Calculated properties

At the r²SCAN+rVV10 level, BPH$_{2}$ (P3m1) shows a net magnetic moment μ of 0.00 μ_B/atom.

At the r2SCAN level, KSbTe2 (Fd-3m) shows a V/N of 35.6 Å³/atom.

At the HSE06+D3 level, K2ZrO3 (Cmc21) shows a formation energy per atom of -2.62 eV atom⁻¹.

According to Boltzmann equation in r²SCAN+U, with Hf's mass set to 91.2, Mn2HfO6 (P-31m) (temperature: 300, mass of: Hf, mass: 91.2) (remark: without scattering by spins) has a κ$_{lat}$,b(300 K) from r²SCAN+U BTE calculations with the mass of one atomic species changed of 24.22 W/(m K) and a κ$_{ph}$ ∥ c (300 K, phonon BTE, r2SCAN+U, mass of one atomic species changed) of 20.71 W/(m K).

According to HSEsol, MgSeO4 (Cmcm) has a V/N of 11.9 Å³/atom.

At the r2SCAN level, palladous bromide (Pnma) shows a V/N of 29.3 Å³/atom. When PdBr2 (C2/c) is measured, the volume is 27.39 Å³/atom (diffraction).

According to r2SCAN, ScZr$_{2}$N$_{3}$ (Pnnm) has a lowest principal value of ρ$_{e}$-ph at room temperature from the r2SCAN functional of 27.27 μΩ-cm.

According to r²SCAN+rVV10, a (11$\bar{2}$1)-oriented surface of Rh$_{3}$Ge$_{2}$Sb (P6/mmm) has a workfunction of 4.74 eV.

At the r2SCAN level, perovskite LaNiO$_{3}$ (R$\bar{3}$c) shows a formation energy per atom of -2.49 eV atom⁻¹.

According to r2SCAN, FeRu$_{3}$Si$_{4}$ (R$\bar{3}$m) has a ρ$_{calc}$ of 8.22 g/cm³, an energy above the convex hull of competing phases of 53 meV/atom, a cohesive energy E$_{c}$ of 5.80 eV atom⁻¹ and a density of states at the Fermi energy of 0.10 per eV per atom.

According to HSE06, Ti$_{3}$GeO$_{8}$ (P2) has a static ε$_{r}$ of 46.2.

At the r²SCAN+rVV10 level, Sn3Te2Se (Pnma) shows a lattice thermal conductivity along the most conductive direction at room temperature (BTE, r2SCAN) of 1.45 W/(m K).

According to r2SCAN, ZnGaON (P3m1) (temperature: 300) has a lattice thermal conductivity κ$_{L}$ in the c direction at room temperature from the phonon BTE with the r2SCAN functional of 61.24 W/(m K).

According to r²SCAN+U, PbV4O9 (P4/n) (temperature: 300) has a Γ$_{4ph}$/Γ$_{total}$ of heat-carrying phonons at room temperature (r2SCAN+U, BTE) of 8.7 % and a Λ$_{50}$ (r2SCAN+U phonon BTE, 300 K) of 34.2 nm.

According to r2SCAN, Mg$_{5}$Al$_{6}$O$_{14}$ (R3) has a shear modulus of 120 GPa and a Young's modulus E of 292 GPa.

According to r²SCAN+rVV10, La2Ge2Te (R-3m) has a smallest zone-centre mode Grüneisen parameter γ$_{i}$ (ω > 50 cm⁻¹) of 0.19, a Grüneisen parameter γ of the highest Γ-point mode of 1.54, a pressure coefficient of the highest-frequency Raman mode of 8.05 cm⁻¹ per GPa, a pressure coefficient of the highest zone-center phonon frequency of 4.01 cm⁻¹ per GPa, a highest zone-centre vibrational wavenumber excluding the longitudinal-optical (LO) shift of 165 cm⁻¹ and a hydrostatic bulk modulus of 63 GPa.

At the r2SCAN level, a (1 1 $\bar{2}$)-oriented surface of BaCa$_{4}$Ge$_{2}$N$_{6}$ (C2/m) shows a surface energy σ of 0.85 J m⁻².

According to PBEsol, harmonic, TmScRh$_{2}$Te$_{2}$ (P$\bar{4}$m2) (element: Te) has a one-dimensional root mean square displacement of tellurium atoms at 298 K (PBEsol) of 0.068 Å.

According to r²SCAN+D4, V$_{2}$Te$_{3}$I$_{4}$ (P$\bar{3}$m1) (remark: the magnetic order is undecided) has a maximum on-site magnetic moment of 2.70 Bohr magnetons, a saturation magnetisation μ_0M_s of 0.23 T and a magnetic energy difference ΔE = E$_{other}$ − E$_{FM}$ (lowest-energy other order) of 0.0 meV per magnetic atom.

According to r²SCAN+rVV10 with the gap of HSE06, with independent particles, wurtzite beryllium telluride (P6$_{3}$mc) has a largest principal refractive index in the long-wavelength limit of 2.63 and a Wemple–DiDomenico oscillator energy of 6.1 eV.

According to optB86b-vdW, LiAl$_{5}$ (Cmcm) has a formation energy per atom of -0.04 eV atom⁻¹.

At the r²SCAN+U level, ScAl$_{2}$MoO$_{6}$ (P$\bar{3}$m1) shows a shear modulus of 101 GPa and a Young's modulus E of 261 GPa.

According to r²SCAN+rVV10, InTe$_{3}$ (Cmcm) has a K$_{0}$ of 39 GPa.

At the r2SCAN level, Ba$_{3}$Ca$_{4}$Ru (C2/m) shows a net transport spin polarization along the majority-spin direction of 0.00 %, a ħω_p (minimum over directions) of 0.90 eV, a maximum plasma frequency over all directions of 1.62 eV, an electron mean free path–resistivity product λρ_0 of 61.2 10⁻¹⁶ Ω m², a ρ × λ (best axis) of 42.9 10⁻¹⁶ Ω m² and a ρλ figure of merit along the least favorable axis of 117.7 10⁻¹⁶ Ω m².

At the ensemble Monte Carlo (on r²SCAN's valleys corrected by HSE06, with an input set by hand) level, ordered In$_{0.5}$Al$_{0.5}$P (P$\bar{4}$m2) (bands: hse06, direction: fastest, kelvin: 300, field: 100, length: 50, mass: 0.22) (remark: with an input chosen by hand) shows a maximum electron drift velocity of 1.44 10⁷ cm/s, an E-field to attain 90% of max. electron velocity of 51 kV/cm, a relative decrease in electron velocity between the peak-velocity field and twice that field of 17 %, a drift velocity of electrons in an electric field of 100 kV/cm of 1.41 10⁷ cm/s, a mean electron energy ⟨E⟩ (F = 100 kV/cm) of 0.243 eV and a mean electron velocity over the first 50 nm of travel (E = 100 kV/cm) of 1.65 10⁷ cm/s.

At the HSE06 level, LiBeN (P4/nmm) shows a calculated lowest direct bandgap of 5.38 eV.

According to r2SCAN, Mg$_{2}$TiN$_{2}$ (P$\bar{3}$m1) has an electron-phonon resistivity at 300 K of 17.0 μΩ-cm.

At the r2SCAN level, ZnGa$_{3}$GeP$_{5}$ (C222$_{1}$) shows a shear modulus of 57 GPa and a Young's modulus E of 140 GPa.

At the r2SCAN level, ordered BeSe$_{0.2}$S$_{0.8}$ (I$\bar{4}$m2) (temperature: 300) shows a lattice thermal conductivity along the most conductive direction at room temperature (BTE, r2SCAN) of 88.54 W/(m K), an average lattice thermal conductivity κ$_{L}$ at room temperature without isotope scattering (Boltzmann transport equation, r2SCAN) of 82.53 W/(m K), a four-phonon scattering fraction for heat-carrying modes at room temperature from the Boltzmann transport equation with r2SCAN of 4.2 %, a cutoff MFP giving half of the total lattice thermal conductivity at room temperature by the BTE with the r2SCAN meta-GGA of 156.6 nm, a lattice contribution to the thermal conductivity along a at room temperature (Boltzmann transport, r2SCAN functional) of 88.54 W/(m K) and a lattice thermal cond. κ$_{latt}$ ∥ b (T = 300 K, r2SCAN, Boltzmann eq.) of 88.54 W/(m K).

At the r2SCAN level, YPS (Fd$\bar{3}$m) shows a formation energy per atom of -3.35 eV atom⁻¹.

According to DD-r²SCANH with spin-orbit coupling, Zn$_{2}$GeSiAs$_{4}$ (I$\bar{4}$) has an excess of the smallest direct bandgap over the fundamental bandgap at the DD-r2SCANH level of 0.07 eV.

At the r²SCAN+rVV10 level, 1T-platinum disulphide (P$\bar{3}$m1) shows a net magnetic moment μ of 0.00 μ_B/atom.